Calculated properties

KCuMoS₄ [No. 82] by r²SCAN -> average volume per atom 25.0 Å³ per atom
FrCs₂AgAt₄ [No. 119] by r2SCAN+rVV10 -> calculated direct gap E_g^dir 2.49 eV
B2 RbBr by HSEsol -> calculated band gap 5.24 eV; vs measured: RbBr (rocksalt, Fm-3m): band gap 7.4 eV
RbIrCl₆ [No. 148] by r2SCAN+rVV10 -> formation energy from the elements -1.06 eV per atom
SrHfO₃ [No. 167] by PBE0 -> calculated direct gap E_g^dir 6.54 eV, ρ_calc 7.61 g/cc, formation energy with respect to competing phases 5 meV/atom; vs measured: SrHfO3 (Pnma): band gap 6.1 eV (film, spectroscopic ellipsometry); SrHfO3 (orthorhombic perovskite, Pnma): density 7.6 g/cm³
TlAlI₄ [No. 82] by r2SCAN+rVV10 -> calculated band gap 3.40 eV
NaBiF₄ [No. 143] by HSE06 -> calculated band gap 6.36 eV
marcasite-type RuSb2 [Pnnm] by r²SCAN -> total magnetic moment per atom 0.00 Bohr magnetons per atom
Lu₂ThS₄ [No. 65] by r²SCAN -> total magnetic moment per atom 0.00 Bohr magnetons per atom
CsKPtP₂ [No. 63] by r2SCANh -> formation energy from the elements -0.72 eV per atom
BaCaGe [No. 62] by r2SCAN+rVV10 -> formation energy from the elements -0.73 eV per atom
Co₂IO₆ [No. 146] by r²SCAN -> ρ_calc 5.74 g/cc, formation energy with respect to competing phases 73 meV/atom, cohesion energy 3.84 eV per atom
cubic perovskite RbHgF₃ [No. 221] by r²SCAN -> ρ_calc 6.09 g/cc, cohesion energy 2.93 eV per atom
GdB₆ [No. 221] by r²SCAN -> average volume per atom 9.8 Å³ per atom; vs measured: volume 9.93 Å³/atom (diffraction)
Zr₄Rh₇Si₆ [No. 229] by r²SCAN -> formation energy from the elements -1.07 eV per atom
TiH [No. 66] by r²SCAN (remark: the magnetic order is undecided) -> max. atomic moment 0.14 Bohr magnetons, volume magnetization μ_0M 0.08 T, magnitude of the spin polarization at the Fermi level 11 %, E(lowest non-FM order) − E(FM) 1 meV per magnetic atom
Sr₂SiSe₄ [No. 11] by HSEsol -> calculated band gap 3.04 eV
NaCoO₂ [No. 122] by r2SCAN+U -> ρ_calc 3.56 g/cc, formation energy with respect to competing phases 145 meV/atom
CdTi₂S₄ [No. 227] by r²SCAN -> formation energy from the elements -1.35 eV per atom
Rb₂ThF₆ [No. 189] by r2SCAN+rVV10 -> total magnetic moment per atom 0.00 Bohr magnetons per atom
Li₂Ti₆H₇ [No. 225] by r²SCAN -> max. atomic moment 0.23 Bohr magnetons, volume magnetization μ_0M 0.23 T, magnitude of the spin polarization at the Fermi level 59 %, E(lowest non-FM order) − E(FM) 4.9 meV per magnetic atom
Pt3S2Cl2 [Immm] by r2SCAN+D4 -> calculated band gap 0.93 eV
tetragonal Cu₃AsS₄ by PBE -> total magnetic moment per atom 0.00 Bohr magnetons per atom
MoFe4Al8 [I4/mmm] by r²SCAN -> average volume per atom 13.7 Å³ per atom
CsFeNbSe4 [I-4], double counting: following, kelvin: 600 by PBEsol+DMFT at 600 K -> share of the density of states projected onto magnetic ions at the poorer edge of that gap 33 %
K₂Ni₃S₄ [No. 69] by HSE06 -> calculated band gap 2.12 eV
TlAg₂AsS₄ [No. 23] by r2SCAN+rVV10 -> calculated band gap 0.84 eV
KSnI₃ [No. 63] by r²SCAN -> total magnetic moment per atom 0.00 Bohr magnetons per atom
La3BiO4Cl4 [P4mm] by r2SCAN+D3 -> ρ_calc 6.01 g/cc, formation energy with respect to competing phases 18 meV/atom
Cs₃CrO₄ [No. 62] by r2SCAN+U -> ρ_calc 4.76 g/cc, formation energy with respect to competing phases -49 meV/atom
MnO(OH)₂ [No. 9] by r2SCAN+U+rVV10 -> average volume per atom 7.5 Å³ per atom
Ca₂Lu₂O₅ [No. 160] by r²SCAN -> total magnetic moment per atom 0.00 Bohr magnetons per atom